Ga6As (R-3m, #166) was studied in r2SCAN+SOC, where its density of states within about 0.4 eV of the Fermi level equals 0.271 states/eV per atom.

TaTiC2 (P4/mmm, #123) (P = 5 GPa) was studied in LAK, where its density of states within about 0.2 eV of the Fermi level equals 0.263 states/eV per atom and its mean Fermi velocity equals 7.856 10⁵ m/s.

Within PBE, KScCd2F8 (Cm, #8) is found to have a lattice constant a of 17.42 Å, a lattice constant b of 4.127 Å, a lattice constant c of 6.587 Å, a density of 3.274 g/cm³, a mean distance to the nearest neighbour of 2.103 Å and a β of the conventional cell of 99.05 °.

PbSnCS (P3m1, #156) was studied in LDA, where its volume equals 22.5 Å³ per atom.

Mg2ZnO3 (P-3m1) was studied in revTPSS, where its electron effective mass equals 0.29 electron masses.

TaSi3C4 (Cm) was studied in PBE, where its volume equals 10.8 Å³ per atom.

ThPd (Pnma, #62) (+1% (001) biaxial strain) was studied in r2SCAN, where its volume equals 24.5 Å³ per atom. As measured, unstrained ThPd (Pnma) has a volume of 24.25 Å³/atom (diffraction).

KVAl10O17 (Cm, #8) was studied in PBE+U, where its lattice constant a equals 9.876 Å, its lattice constant b equals 5.687 Å, its lattice constant c equals 12.00 Å and its β of the conventional cell equals 105.6 °.

Within PBEsol, anatase titania (I41/amd, #141) (under biaxial strain of +3% in the (100) plane, other dimensions fixed) is found to have an energy relative to the unstrained cell of 24.27 meV/atom and a mean in-plane stress, positive in tension of 10.74 GPa.

Y2AlP3 (P-6m2) was studied in PET-OMAD-S (machine-learned potential), where its elastic constant C11 equals 152.3 GPa, its elastic constant C12 equals 53.56 GPa, its elastic constant C13 equals 46.28 GPa, its elastic constant C33 equals 183.0 GPa and its elastic constant C44 equals -59.00 GPa.

alpha-stannous oxide (-0.75% (001) biaxial strain) was studied in PBE+D3(BJ), where its strain normal to the (001) plane equals 0.511 %.

Within PBEsol, Rb2Co3S4 (Fmmm, #69) is found to have a volume of 21.2 Å³ per atom.

Si5C (I-4m2) (+2% uniaxial strain along [001], other dimensions held) was studied in GFN1-xTB (tight binding), where its density of states within about 0.2 eV of the Fermi level equals 0.071 states/eV per atom, its energy relative to the unstrained cell equals 3.590 meV/atom and its uniaxial stress, positive in tension equals 3.199 GPa.

MgZnPI (P3m1, #156) (+1.6% (0001) biaxial strain) was studied in AM05, where its lowest optical phonon at the zone centre (negative if imaginary) equals 54.99 cm⁻¹.

W3GeSi5 (Fmm2, #42) (uniaxial strain ε = -1% along [001]) was studied in PBE, where its energy relative to the unstrained cell equals 2.069 meV/atom and its uniaxial stress, positive in tension equals -4.774 GPa.

CaZrPd4P4 (C2/m, #12) was studied in r2SCAN, where its volume equals 16.1 Å³ per atom.

TiSiC2 (P3m1) was studied in PBE, where its electron effective mass equals 0.68 electron masses.

TaSi4C5 (R3m, #160) was studied in PET-OMat-S (machine-learned potential), where its elastic constant C44 equals 63.57 GPa, its Poisson's ratio (Hill average) equals 0.265, its longitudinal speed of sound in a polycrystal equals 8.194 km/s, its transverse speed of sound in a polycrystal equals 4.636 km/s and its elastic Debye temperature equals 685.2 K.

Within PET-OMat-S (machine-learned potential), Pt2Ni2GeSi3 (Pm, #6) (-2.4% (010) biaxial strain) is found to have a volume of 14.0 Å³ per atom.

Within HSE06@PBE, InGaO3 (R-3, #148) is found to have a calculated band gap of 2.95 eV. In experiments on InGaO3 (β-Ga2O3 type, C2/m), the band gap is 3.3 eV (approximate).

Cr2SiP4 (Pnma, #62) was studied in PBE, where its magnetic moment equals 0.00 μB per atom.

Within PBE0, Ga3B2N5 (I-4m2, #119) (shear strain of +3% between the [001] and [110] directions) is found to have a calculated band gap of 4.98 eV.

K4ZnAsP (R3m, #160) (uniaxial strain ε = +3% along [11-20]) was studied in r2SCAN, where its electron effective mass equals 0.28 electron masses.

Within PET-OMAD-S (machine-learned potential), Li2NbSbSe6 (R-3, #148) is found to have a bulk modulus of 41 GPa.

CeHgSn (P63mc) was studied in r2SCAN (remark: doubtful: it includes the strain energy of another functional's geometry), where its formation energy equals -0.49 eV per atom.

Within MACE-MPA-0 (machine-learned potential), Co2IrSi6 (Immm, #71) is found to have a volume of 13.8 Å³ per atom.

KNbS3 (R3m, #160) was studied in r2SCAN (remark: doubtful), where its electron effective mass equals 0.43 electron masses.

PdPt2Te3 (Cmc21, #36) was studied in PET-MAD-S 1.6 (machine-learned potential), where its volume equals 22.2 Å³ per atom.

Within revPBE+D3(BJ), B3As2Sb (Imm2, #44) is found to have a shear modulus (Hill average) of 118.0 GPa, a Young's modulus (Hill average) of 270.2 GPa, a Poisson's ratio (Hill average) of 0.144, a Vickers hardness (empirical estimate) of 17.82 GPa and a longitudinal speed of sound in a polycrystal of 7.031 km/s.

ordered GaSe0.5S0.5 (R3m, #160) (shear strain of +1.12% between the [1-100] and [0001] directions) was studied in PBE+D3(BJ), where its hole mass (harmonic mean over directions) equals 0.309 m_e, its energy relative to the unstrained cell equals 0.096 meV/atom and its shear stress equals 0.127 GPa.

Co4IrSi10 (C2/m, #12) was studied in MACE-MPA-0 (machine-learned potential), where its bulk modulus equals 178 GPa.

Within EAM (force field), Fe2CoNi2 (I4mm, #107) is found to have a shear modulus (Hill average) of 53.80 GPa, a Young's modulus (Hill average) of 144.0 GPa, an elastic constant C11 of 254.9 GPa, an elastic constant C12 of 56.73 GPa, an elastic constant C13 of 138.8 GPa and an elastic constant C33 of 159.2 GPa.